As measured, unstrained LaBr2 (P63/mmc) has a volume of 33.71 Å³/atom (diffraction).
Q: What does rVV10 give for LaBr2 (lanthanum(II) bromide) [No. 160] (biaxially strained by -1.2% in the (0001) plane)?
A: The volume is 33.4 Å³/atom.

Q: What does TPSS give for BaWN3 (barium tungsten nitride) [No. 12] (remark: doubtful: it includes the strain energy of another functional's geometry)?
A: The formation energy is -0.57 eV/atom.

Q: What does r²SCAN+D3(BJ)+SOC give for ordered In0.6Ga0.4P0.4As0.6 [No. 5]?
A: The hole mass (harmonic mean over directions) is 0.128 m_e.

Task: estimate the MS0 result for Ti3S2Se4 [P3m1] (remark: doubtful: it includes the strain energy of another functional's geometry).
Answer: formation energy -1.27 eV/atom

Task: estimate the HSE result for NaAl2BiO6 [R3].
Answer: calculated smallest direct gap 2.206 eV

Q: What does LDA give for AgZn2AlS2O2 [Fmm2]?
A: The energy of mixing from AgZn2AlS4 and AgZn2AlO4 in the I-42m structure is 63.42 meV/atom.

Task: estimate the PET-OMat-S (machine-learned potential) result for AsPdSb [No. 31] (remark: doubtful: it relaxed to a cell whose proportions differ from the given one's by over 8%).
Answer: shear modulus (Hill average) 25.32 GPa, Young's modulus (Hill average) 69.67 GPa, Poisson's ratio (Hill average) 0.376, longitudinal speed of sound in a polycrystal 4.070 km/s, transverse speed of sound in a polycrystal 1.815 km/s and elastic Debye temperature 218.1 K

Task: estimate the HSE result for TaMn4Ru [F-43m] (+2% biaxial strain in the (111) plane).
Answer: density of states within about 0.2 eV of the Fermi level 0.502 states/eV per atom, energy relative to the unstrained cell 14.61 meV/atom and mean in-plane stress, positive in tension 9.504 GPa

In experiments on GaAs (cubic, F-43m), the band gap is 1.4 eV (298 K).
Task: estimate the GW (G₀W₀@HSE06) result for WZ gallium monoarsenide.
Answer: calculated band gap 1.61 eV

Q: What does HISS+SOC give for Ir3Ga2B (iridium gallium boride) [No. 25]?
A: The calculated band gap is 0.00 eV.

In experiments on BN (P63/mmc), the volume is 9.04 Å³/atom (diffraction).
Task: estimate the GFN1-xTB (tight binding) result for h-BN [P63/mmc].
Answer: volume 9.3 Å³/atom

In the lab, unstrained GaSe (P63/mmc) shows a volume of 24.13 Å³/atom (diffraction).
Task: estimate the HSE06+D3 result for beta-gallium monoselenide [No. 194] (ε_[1-100] = -0.75%, uniaxial).
Answer: volume 25.0 Å³/atom

Task: estimate the GGA-PBEsol result for Rb2CaMgSb2 [P-4m2].
Answer: formation energy -0.70 eV/atom

Q: What does MACE-MPA-0 (machine-learned potential) give for ScZrCdZn intermetallic [No. 99]?
A: The lowest optical phonon at the zone centre (negative if imaginary) is 101.0 cm⁻¹.

Task: estimate the PET-MAD-S 1.6 (machine-learned potential) result for ordered Ta0.5Nb0.5Al2 [No. 216].
Answer: volume 15.5 Å³/atom

Task: estimate the LDA result for tetragonal barium dioxide [No. 139] (ε_[001] = +1.5%, uniaxial).
Answer: energy relative to the unstrained cell 1.601 meV/atom and uniaxial stress, positive in tension 2.323 GPa